With DFT (PBE), we obtain for NbSbO$_{5}$ (space group Cc) a lattice constant a of 13.08 Å, a lattice constant b of 4.882 Å and a lattice constant c of 5.509 Å.

Calculations on MgPt$_{3}$N$_{3}$F$_{3}$ (space group Pm) with DFT (PBE) yield a lattice constant a of 6.330 Å, a lattice constant b of 3.022 Å, a lattice constant c of 7.676 Å, a density of 8.432 g/cm³, a mean distance to the nearest neighbour of 1.924 Å and a β of the conventional cell of 108.2 °.

Calculations on a N-for-C substitution ($\mathrm{N_{C}}$) in α-niobium hemicarbide (space group Pnma) (1 out of 8) with DFT (r2SCAN) yield a lattice constant a of 10.95 Å, a lattice constant b of 3.087 Å, a lattice constant c of 4.964 Å, a mean distance from the doped site to its 6 nearest neighbours of 2.186 Å and a change in volume per atom of -0.555 %.

Calculations on a Si-for-Ga substitution ($\mathrm{Si_{Ga}}$) (site 3 of 3) in ordered In$_{0.5}$Ga$_{0.5}$N (space group P3m1) (1 out of 9) with DFT (PBE) yield a lattice constant a of 3.386 Å, a lattice constant c of 16.71 Å, a mean distance from the doped site to its 4 nearest neighbours of 1.826 Å and a change in volume per atom of -0.536 %.

Calculations on an I-for-Te substitution ($\mathrm{I_{Te}}$) in WVSe$_{2}$Te$_{2}$ (space group P-6m2) (1 out of 8) with rVV10 yield a lattice constant a of 3.479 Å, a lattice constant c of 13.63 Å, a mean distance from the doped site to its 3 nearest neighbours of 2.730 Å and a change in volume per atom of 0.039 %.

Calculations on an Al-for-Ni substitution ($\mathrm{Al_{Ni}}$) in CoPt$_{2}$Ni (space group Pmmm) (25% Al doping) with DFT (PBEsol) yield a lattice constant a of 2.690 Å, a lattice constant b of 3.601 Å, a lattice constant c of 5.376 Å, a mean distance from the doped site to its 12 nearest neighbours of 2.659 Å and a change in volume per atom of 1.138 %.

Calculations on a Fe-for-Pt substitution ($\mathrm{Fe_{Pt}}$) in SnPtSe$_{4}$ (space group Imma) (1 out of 4) with DFT (r2SCAN) yield a lattice constant a of 7.443 Å, a lattice constant b of 7.699 Å, a lattice constant c of 10.58 Å, a mean distance from the doped site to its 6 nearest neighbours of 2.469 Å and a change in volume per atom of -1.333 %.

With DFT (PBEsol), we obtain for a Ta-for-Hf substitution ($\mathrm{Ta_{Hf}}$) in ordered Hf$_{0.5}$Zr$_{0.5}$O$_{2}$ (space group P-4m2) (1 out of 4) a lattice constant a of 3.577 Å, a lattice constant c of 5.110 Å, a mean distance from the doped site to its 4 nearest neighbours of 1.977 Å and a change in volume per atom of -0.433 %.

When In2O3 (R-3c) is measured, a = 5.487, c = 14.51 Å (diffraction) and the density is 7.3115 g/cm³ (α, corundum). With DFT (PBEsol), we obtain for corundum-type diindium trioxide (space group R-3c) a lattice constant a of 5.518 Å, a lattice constant c of 14.54 Å, a density of 7.213 g/cm³, a mean distance to the nearest neighbour of 2.132 Å and a mean distance from In to its 6 nearest neighbours of 2.196 Å.

Experimentally, RbH (Fm-3m) has a = 6.037 Å (X-ray diffraction). With DFT (PBEsol), we obtain for rock-salt RbH (space group Fm-3m) a lattice constant a of 5.926 Å.

Calculations on substitutional Ta ($\mathrm{Ta_{Nb}}$) in columbium (space group Im-3m) (1 out of 32) with DFT (LDA) yield a lattice constant a of 3.249 Å, a mean distance from the doped site to its 8 nearest neighbours of 2.824 Å and a change in volume per atom of 0.037 %.

When NiSi (Pnma) is measured, a = 5.15, b = 3.35, c = 5.6 Å (powder, X-ray diffraction, on the paper's own axes) and the density is 5.86 g/cm³ (B31 (MnP type)). Calculations on B31 nickel monosilicide with DFT (PBE) yield a lattice constant a of 5.200 Å, a lattice constant b of 3.335 Å, a lattice constant c of 5.639 Å, a density of 5.895 g/cm³, a mean distance to the nearest neighbour of 2.289 Å and a shortest distance between two atoms of 2.289 Å.